Computed values

formula; space group; case; functional; remark; result; measured
cesium sodium gold chloride (Cs2NaAuCl6); I4/mmm, #139; ε_biax = +2.4% in the (110) plane, all other strains zero; DFT (PBEsol); -; effective mass of electrons 2.03 m₀; -
cadmium cobalt oxide (CdCo5O6); P3m1, #156; P = 8 GPa; r2SCAN meta-GGA; -; "DOS within ~0.4 eV of E_F 0.208 states/eV per atom; spin polarization P close to the Fermi level -73.23 %; maximum spin magnetic moment on a single atom 2.627 Bohr magnetons"; -
In; P63/mmc; -; DFT (PBEsol); without LO-TO splitting; highest-frequency Γ mode without LO–TO splitting 118 cm-1; -
Sr2ZrSnO6; I4/m; +2.25% biaxial strain in the (001) plane; rigid-ion Morse (force field); -; volume per atom 14 A^3/atom; -
3R-TaSe2; R3m, #160; -; DFT-LDA; -; "DOS within ~0.2 eV of E_F 0.782 states/eV per atom; Fermi velocity averaged over the Fermi surface 2.835 10⁵ m/s; ħω_p (directional average) 2.990 eV; bare in-plane plasma frequency ω_p,ab 3.457 eV; c-axis Drude plasma frequency 1.712 eV; (ρλ)_avg over directions 16.64 10⁻¹⁶ Ω m²"; TaSe2 (P63/mmc): plasma energy 0.746 eV (along c, from the spectral weight below 2,000 cm⁻¹, by infrared reflectivity, on a single crystal)
gallium aluminum arsenide (Ga2AlAs3); I-4m2, #119; lattice fixed to that of In2AlAs3; PET-OMAD-S (machine-learned potential); -; "G_Hill 33.70 GPa; polycrystalline Young's modulus (Hill) 75.86 GPa; elastic tensor component C11 82.42 GPa; elastic tensor component C12 2.46 GPa; elastic tensor component C13 16.34 GPa; elastic tensor component C33 68.81 GPa"; -
magnesium cadmium selenide (MgCd4Se5); I-4m2, #119; +2% [110] uniaxial strain, lateral dimensions fixed; DFT (PBEsol); -; "average nearest-neighbor distance 2.635 angstrom; minimum first-shell coordination distance d_min of Cd 2.653 angstrom; maximum distance from Cd to its first-shell neighbors 2.656 angstrom"; -
indium gallium nitride (InGaN2); Pmc2_1, #26; -; DFT (PBE); -; directionally averaged hole effective mass (harmonic mean) 0.142 m₀; -
GaAlAsSb; Pmm2, #25; -3% equibiaxial strain in (001); DFT (PBE); -; "maximum distance from Al to its first-shell neighbors 2.637 angstrom; ε_zz (z normal to the (001) plane) 2.647 %"; -
Mn3Ni9Ga4 intermetallic; P4/mmm, #123; -; DFT (PBE); -; volume per atom 12 A^3/atom; -
magnesium cadmium sulfide (Mg3CdS4); P-43m, #215; -3% equibiaxial strain in (111); DFT (PBEsol); -; "directionally averaged hole effective mass (harmonic mean) 0.582 m₀; strain energy 13.76 meV atom⁻¹; avg. in-plane stress (+ = tension) -3.164 GPa"; -
GdOBr; P4/nmm, #129; ε_biax = -3% in the (001) plane, all other strains zero; PBE+D3(BJ); without LO-TO splitting; highest-frequency Γ mode without LO–TO splitting 541 cm-1; -